Computed values

ScTaGa$_2$As$_2$ (F222, #22); PBEsol; density of states within about 0.2 eV of the Fermi level: 0.389 states/eV per atom
barium metal (Ba) (Im$\bar{3}$m, #229); WC; density of states within about 0.2 eV of the Fermi level: 1.220 states/eV per atom; mean Fermi velocity: 3.694 10⁵ m/s; Drude plasma energy (mean over directions): 3.055 eV; resistivity times mean free path, ρλ (mean over directions): 22.59 10⁻¹⁶ Ω m²
BiTaAs2Cl2 (P-6m2, #187); PBE+D3(BJ); density of states within about 0.2 eV of the Fermi level: 0.513 states/eV per atom
Rb$_2$WF$_4$Cl$_2$ (P4/mmm, #123); PBEsol; density of states within about 0.2 eV of the Fermi level: 0.897 states/eV per atom
Hf$_2$CN (R$\bar{3}$m, #166), -0.5% uniaxial strain along [100]; PBE; density of states within about 0.2 eV of the Fermi level: 0.225 states/eV per atom; mean Fermi velocity: 8.878 10⁵ m/s; energy relative to the unstrained cell: 0.428 meV/atom; uniaxial stress, positive in tension: -2.237 GPa
SiGe (P63/mmc); PBE (remark: doubtful); density of states within about 0.2 eV of the Fermi level: 0.348 states/eV per atom
Zr$_2$Ge$_2$PCl (P4mm, #99); PBE (remark: doubtful); density of states within about 0.2 eV of the Fermi level: 0.193 states/eV per atom
B1 hafnium mononitride; PBE; density of states within about 0.2 eV of the Fermi level: 0.312 states/eV per atom; mean Fermi velocity: 10.64 10⁵ m/s; shear modulus (Hill average): 156.8 GPa; Young's modulus (Hill average): 394.6 GPa; elastic constant C11: 594.1 GPa; elastic constant C12: 110.6 GPa [lab value: shear modulus = 141 GPa (isotropic average), Young's modulus = 530 GPa (fcc), C11 = 679 GPa (295 K, neutron scattering), C12 = 119 GPa (295 K, neutron scattering)]
AlCu (R$\bar{3}$m, #166); rSCAN; density of states within about 0.2 eV of the Fermi level: 0.293 states/eV per atom; mean Fermi velocity: 9.806 10⁵ m/s
PtPd (R-3m), on the lattice of FePd; LDA; density of states within about 0.2 eV of the Fermi level: 1.649 states/eV per atom; mean Fermi velocity: 3.872 10⁵ m/s
MoB-type tungsten monoboride, -1.6% biaxial strain in the (001) plane; PBEsol; density of states within about 0.2 eV of the Fermi level: 0.298 states/eV per atom; energy relative to the unstrained cell: 10.47 meV/atom; mean in-plane stress, positive in tension: -10.31 GPa
La$_2$NiSnO$_6$ (P4/mmm, #123), at 6 GPa; rev-vdW-DF2; density of states within about 0.2 eV of the Fermi level: 0.155 states/eV per atom; spin polarisation near the Fermi level: 7.84 %; largest spin moment on one atom: 0.526 μB
Co$_4$NiGe (P$\bar{6}$m2, #187), at 2.5 GPa; LDA; density of states within about 0.2 eV of the Fermi level: 1.429 states/eV per atom; spin polarisation near the Fermi level: -66.62 %; largest spin moment on one atom: 1.366 μB
MoAg (Cmmm, #65), -1.6% biaxial strain in the (001) plane; PBEsol; density of states within about 0.2 eV of the Fermi level: 0.626 states/eV per atom; mean Fermi velocity: 6.025 10⁵ m/s; energy relative to the unstrained cell: 11.33 meV/atom; mean in-plane stress, positive in tension: -7.346 GPa
Ti$_4$Cr$_2$AlSn (R$\bar{3}$m, #166); r²SCAN; density of states within about 0.2 eV of the Fermi level: 0.449 states/eV per atom
AuCdSb (F$\bar{4}$3m, #216); LDA (VWN); density of states within about 0.2 eV of the Fermi level: 0.291 states/eV per atom; mean Fermi velocity: 9.158 10⁵ m/s
Co$_2$HfV$_2$ (I4/mmm, #139); PBEsol; density of states within about 0.2 eV of the Fermi level: 0.827 states/eV per atom
TaW (Cmme, #67); PW91; density of states within about 0.2 eV of the Fermi level: 0.704 states/eV per atom; mean Fermi velocity: 5.755 10⁵ m/s
Ir$_2$GeSi (P2$_1$/m, #11); PBEsol; density of states within about 0.2 eV of the Fermi level: 0.509 states/eV per atom
TiV$_2$WN$_4$ (Pmm2, #25); PBE; density of states within about 0.2 eV of the Fermi level: 0.147 states/eV per atom
W$_3$Ti$_2$ (Fmmm, #69); PBE; density of states within about 0.2 eV of the Fermi level: 1.187 states/eV per atom
Cu$_3$Ga (Pm$\bar{3}$m, #221), on the lattice of Ni3Ga; PBEsol; density of states within about 0.2 eV of the Fermi level: 0.270 states/eV per atom; mean Fermi velocity: 11.31 10⁵ m/s
RuFeCSe, isolated sheet, on the lattice of RuFeCTe; PBE; density of states within about 0.2 eV of the Fermi level: 0.889 states/eV per atom; spin polarisation near the Fermi level: -46.45 %; largest spin moment on one atom: 1.423 μB
B1-molybdenum mononitride (Fm$\bar{3}$m, #225); PBE; density of states within about 0.2 eV of the Fermi level: 0.878 states/eV per atom; mean Fermi velocity: 5.800 10⁵ m/s; energy relative to the P63mc structure: 407.0 meV/atom
FePt$_2$Ni (P4/mmm, #123); MS2; density of states within about 0.2 eV of the Fermi level: 0.631 states/eV per atom; mean Fermi velocity: 4.341 10⁵ m/s; spin polarisation near the Fermi level: -54.87 %; largest spin moment on one atom: 3.288 μB
TiVO$_4$ (Cmmm, #65), -2.4% biaxial strain in the (100) plane, other dimensions held; PBEsol; density of states within about 0.2 eV of the Fermi level: 0.431 states/eV per atom; spin polarisation near the Fermi level: 90.95 %; largest spin moment on one atom: 0.700 μB; energy relative to the unstrained cell: 24.94 meV/atom; mean in-plane stress, positive in tension: -17.43 GPa
HfZrW$_2$P$_4$ (Pmm2, #25); PBEsol (remark: doubtful); density of states within about 0.2 eV of the Fermi level: 0.159 states/eV per atom
Cu2HN (R3m); PBE; density of states within about 0.2 eV of the Fermi level: 0.183 states/eV per atom; mean Fermi velocity: 2.015 10⁵ m/s
CuRuIrNi (F$\bar{4}$3m, #216); r²SCAN; density of states within about 0.2 eV of the Fermi level: 1.100 states/eV per atom; mean Fermi velocity: 2.108 10⁵ m/s
CoAuSi4 (R-3m), +0.8% biaxial strain in the (10-10) plane; PBE; density of states within about 0.2 eV of the Fermi level: 0.368 states/eV per atom; energy relative to the unstrained cell: 1.127 meV/atom; mean in-plane stress, positive in tension: 1.449 GPa
vanadium dioxide (VO$_2$) (Fm$\bar{3}$m, #225), at 6 GPa; LDA; density of states within about 0.2 eV of the Fermi level: 0.643 states/eV per atom; mean Fermi velocity: 1.520 10⁵ m/s; spin polarisation near the Fermi level: 99.99 %; largest spin moment on one atom: 0.977 μB
PbSrFeBiO$_6$ (F$\bar{4}$3m, #216), at 9 GPa; r²SCAN (remark: not the ground state); density of states within about 0.2 eV of the Fermi level: 0.075 states/eV per atom; spin polarisation near the Fermi level: 30.93 %; largest spin moment on one atom: 4.001 μB